Computed values

formula; symmetry; expt.; functional; remark; average volume per atom [Å3/atom]
Fe₂Pt₃Al; Cmmm; -; PBEsol; -; 13.7
Hg₂SeTe; I4̄2m; -; PBEsol; -; 31.7
La₂NiTiO₆; R3̄; -; r2SCAN; not the ground state; 12.0
Ag₄CuNi₄; C2/m; -; PET-OMat-S (machine-learned potential); -; 13.9
AgF; P63/mmc; AgF (Fm-3m): volume 14.89 Å³/atom (diffraction); r2SCAN; -; 14.2
Hf₄O₃N₂; C2/m; -; MACE-MPA-0 (machine-learned potential); -; 12.6
TaNbW₄Mo₁₀; P4/mmm; -; PET-OMAD-S (machine-learned potential); -; 15.7
ScGe2; P21/m; -; r2SCAN; -; 18.4
AlGaTe5; P1; -; rVV10; doubtful: it relaxed to a cell whose proportions differ from the given one's by over 8%; 33.1
Ti4Cu3PtAl8; I4/mmm; -; r2SCAN; -; 14.7
YScSe₂; Cm; -; PBEsol; -; 21.5
Zr6CN4O; C2; -; HSE06; -; 12.1
SnGe₄Si; Cm; -; HSE06; -; 24.2
BaIr₂PdGa₄; R3̄m; -; r2SCAN; -; 19.0
Ca4Zn3Cu3Al2; Pm; -; PBEsol; -; 18.4
TmAuSn; F-43m; volume 23.86 Å³/atom (diffraction); PBEsol; -; 24.7